First-principles data

Calculations on ZrTi2VSi4 (space group Pmm2, no. 25) with PBEsol yield an average DOS within approximately ±0.2 eV of the Fermi level of 0.569 states/eV per atom.
Calculations on t-zirconium oxide (sheared by +3.38% between the [110] and [001] axes) with PBEsol (remark: doubtful) yield a mh* (harmonic average over directions) of 1.568 m_0.
With PET-OMat-S (machine-learned potential), we obtain for NiSi (nickel monosilicide) (space group Pmmn, no. 59) (uniaxial strain ∥ [100]: -1.5%) a mean atomic volume of 12 A^3/atom. When unstrained NiSi (Pnma) is measured, the volume is 12.15 Å³/atom (diffraction).
With PBE, we obtain for Y3GaN4 (space group P3m1, no. 156) (at p = 16 GPa) a mean atomic volume of 15 A^3/atom.
With PBE+D3(BJ), we obtain for WMoP2Br2 (space group P-6m2) (at 2 GPa) a change in cell volume of -2.530 %.
With WC, we obtain for CoPtCu2 (space group P2/m, no. 10) a magnetic moment per atom of 0.5 μB/atom.
Calculations on Y2NiSiS6 (space group P4/mmm) with PBEsol yield a formation energy from the elements of -0.9 eV/atom.
Calculations on Ba2LiInO4 (space group P4/mmm, no. 123) with PBEsol yield a lattice parameter a of 4.175 Å, a lattice parameter c of 8.131 Å, a calculated density of 5.393 g/cm³ and an average nearest-neighbor distance of 2.138 Å.